DFT results

Task: estimate the GGA-PBEsol result for Cd3Se3SnTe (No. 156) (on the lattice of Cd3ZnSe3Te) (remark: without LO-TO splitting).
Answer: top zone-centre optical mode 219 cm⁻¹

Q: What does SevenNet-l3i5 (machine-learned potential) give for lanthanum scandate (No. 156) (remark: without LO-TO splitting)?
A: The top zone-centre optical mode is 559 cm⁻¹.

Q: What does PET-OMat-S (machine-learned potential) give for Co4GdMg (No. 216) (remark: not the ground state; without LO-TO splitting)?
A: The top zone-centre optical mode is 263 cm⁻¹.

Task: estimate the GGA-PBEsol result for Al2InN4Y (No. 119) (remark: without LO-TO splitting).
Answer: top zone-centre optical mode 667 cm⁻¹

Task: estimate the SevenNet-l3i5 (machine-learned potential) result for O4SiZr (No. 65) (remark: without LO-TO splitting).
Answer: top zone-centre optical mode 791 cm⁻¹
Experimentally, O4SiZr (zircon, tetragonal, I41/amd) has a highest zone-centre phonon of 1008 cm⁻¹ (Raman spectroscopy).

Task: estimate the SevenNet-l3i5 (machine-learned potential) result for LiNa2S3 (No. 38) (remark: without LO-TO splitting).
Answer: top zone-centre optical mode 422 cm⁻¹

Task: estimate the PET-MAD-S 1.6 (machine-learned potential) result for In2GaAs3 (Imm2) (remark: without LO-TO splitting).
Answer: top zone-centre optical mode 241 cm⁻¹

Task: estimate the optB88-vdW result for tetragonal tin monoxide (+2.4% biaxial strain in the (001) plane) (remark: doubtful: the pseudopotential, basis or grid may have caused an error; without LO-TO splitting).
Answer: top zone-centre optical mode 398 cm⁻¹